Simulation summary

At the PET-OMAD-S (machine-learned potential) level, rutile GeO2 [P42/mnm] shows an elastic constant C44 of 145.6 GPa, a Poisson's ratio (Hill average) of 0.262, a longitudinal speed of sound in a polycrystal of 8.061 km/s, a transverse speed of sound in a polycrystal of 4.577 km/s and an elastic Debye temperature of 717.5 K. As measured, it has a C44 of 161.5 GPa (single crystal, ultrasonics), a Poisson's ratio of 0.26 (tetragonal), a longitudinal speed of sound of 8.56 km/s (rutile, 293 K, Hill average of single-crystal elastic constants, ultrasonic pulse), a transverse speed of sound of 4.9 km/s (rutile, 298 K) and a Debye temperature of 870 K (tetragonal). At the DFT (PBEsol) level, hexagonal InN (-0.8% (0001) biaxial strain) shows an elastic constant C44 of 46.01 GPa, an energy relative to the unstrained cell of 1.609 meV/atom, a mean in-plane stress, positive in tension of -2.054 GPa, a Poisson's ratio (Hill average) of 0.332, a longitudinal speed of sound in a polycrystal of 5.524 km/s and a transverse speed of sound in a polycrystal of 2.772 km/s. When InN (P63mc) is measured, the C44 is 55 GPa (film, grazing-incidence inelastic x-ray scattering). At the PET-OMat-S (machine-learned potential) level, BeHgS₂ [R3m, rhombohedral] shows an elastic constant C44 of 30.13 GPa, a Poisson's ratio (Hill average) of 0.306, a longitudinal speed of sound in a polycrystal of 4.203 km/s, a transverse speed of sound in a polycrystal of 2.223 km/s and an elastic Debye temperature of 272.3 K. According to DFT (PBE), sphalerite-type CdSe has an elastic constant C44 of 21.62 GPa, a Poisson's ratio (Hill average) of 0.350, a longitudinal speed of sound in a polycrystal of 3.494 km/s, a transverse speed of sound in a polycrystal of 1.678 km/s and an elastic Debye temperature of 181.1 K. Experiment gives CdSe (P63mc) a Poisson's ratio of 0.37, a longitudinal speed of sound of 3.63 km/s, a transverse speed of sound of 1.59 km/s and a Debye temperature of 181 K. At the PET-MAD-S 1.6 (machine-learned potential) level, Ga₂AlNAs₂ [I4̄m2, tetragonal] shows an elastic constant C44 of 62.98 GPa, a Poisson's ratio (Hill average) of 0.261, a Vickers hardness (empirical estimate) of 7.825 GPa, a longitudinal speed of sound in a polycrystal of 5.690 km/s, a transverse speed of sound in a polycrystal of 3.234 km/s and an elastic Debye temperature of 405.1 K. At the PET-OMAD-S (machine-learned potential) level, In₂AlP₂Sb [I4̄m2, tetragonal] shows an elastic constant C44 of 23.11 GPa, a Poisson's ratio (Hill average) of 0.340, a Vickers hardness (empirical estimate) of 3.294 GPa, a longitudinal speed of sound in a polycrystal of 4.395 km/s, a transverse speed of sound in a polycrystal of 2.166 km/s and an elastic Debye temperature of 243.8 K. According to PET-OMAD-S (machine-learned potential), TlBiSe₂ [R3̄m, rhombohedral] has an elastic constant C44 of 28.88 GPa, a Poisson's ratio (Hill average) of 0.293, a longitudinal speed of sound in a polycrystal of 2.795 km/s, a transverse speed of sound in a polycrystal of 1.513 km/s and an elastic Debye temperature of 164.4 K. According to DFT (PBEsol), Na₃As [P6₃/mmc, hexagonal] has an elastic constant C44 of 10.29 GPa, a Poisson's ratio (Hill average) of 0.251, a longitudinal speed of sound in a polycrystal of 4.169 km/s, a transverse speed of sound in a polycrystal of 2.405 km/s and an elastic Debye temperature of 273.2 K. At the DFT (PBEsol) level, wurtzite HgSe [P63mc] shows an elastic constant C44 of 11.79 GPa, a Poisson's ratio (Hill average) of 0.374, a longitudinal speed of sound in a polycrystal of 2.951 km/s, a transverse speed of sound in a polycrystal of 1.323 km/s and an elastic Debye temperature of 144.5 K. As measured, HgSe (F-43m) has a Poisson's ratio of 0.361 (isotropic average of measured elastic constants). As measured, HgSe (sphalerite, F-43m) has a Debye temperature of 153 K (0 K). At the DFT (PBEsol) level, zinc-blende CdTe [F4̄3m, cubic] shows an elastic constant C44 of 19.64 GPa, a Poisson's ratio (Hill average) of 0.348, a longitudinal speed of sound in a polycrystal of 3.215 km/s, a transverse speed of sound in a polycrystal of 1.552 km/s and an elastic Debye temperature of 160.0 K. As measured, CdTe (F-43m) has a C44 of 20.95 GPa (zincblende, 77 K), a Poisson's ratio of 0.41 (zincblende), a longitudinal speed of sound of 3.4 km/s (zincblende, 300 K), a transverse speed of sound of 1.7 km/s (zincblende, 300 K) and a Debye temperature of 162 K (cubic, 300 K). According to PET-MAD-S 1.6 (machine-learned potential), HfVNbN₃ [I4mm, tetragonal] has an elastic constant C44 of 76.22 GPa, a Poisson's ratio (Hill average) of 0.297, a longitudinal speed of sound in a polycrystal of 6.578 km/s, a transverse speed of sound in a polycrystal of 3.532 km/s and an elastic Debye temperature of 534.4 K. At the DFT (LDA) level, half-Heusler TiIrSb [F-43m] shows an elastic constant C44 of 75.48 GPa, a Poisson's ratio (Hill average) of 0.331, a longitudinal speed of sound in a polycrystal of 5.041 km/s, a transverse speed of sound in a polycrystal of 2.533 km/s and an elastic Debye temperature of 319.8 K. At the DFT (PBEsol) level, CdHgSe₂ [P4̄m2, tetragonal] shows an elastic constant C44 of 21.75 GPa, a Poisson's ratio (Hill average) of 0.371, a longitudinal speed of sound in a polycrystal of 3.230 km/s, a transverse speed of sound in a polycrystal of 1.462 km/s and an elastic Debye temperature of 160.4 K. According to PET-OMAD-S (machine-learned potential), HfTiC₂ [I4₁/amd, tetragonal] has an elastic constant C44 of 130.9 GPa, a Poisson's ratio (Hill average) of 0.242, a longitudinal speed of sound in a polycrystal of 7.052 km/s, a transverse speed of sound in a polycrystal of 4.115 km/s and an elastic Debye temperature of 608.3 K. According to EAM (force field), PtAgCu₂ [I4̄m2, tetragonal] has an elastic constant C44 of 70.24 GPa and a Poisson's ratio (Hill average) of 0.362. At the PET-OMAD-S (machine-learned potential) level, BaHgO₂ [R3̄m, rhombohedral] shows an elastic constant C44 of 7.05 GPa, a Poisson's ratio (Hill average) of 0.380, a longitudinal speed of sound in a polycrystal of 3.200 km/s, a transverse speed of sound in a polycrystal of 1.406 km/s and an elastic Debye temperature of 165.1 K.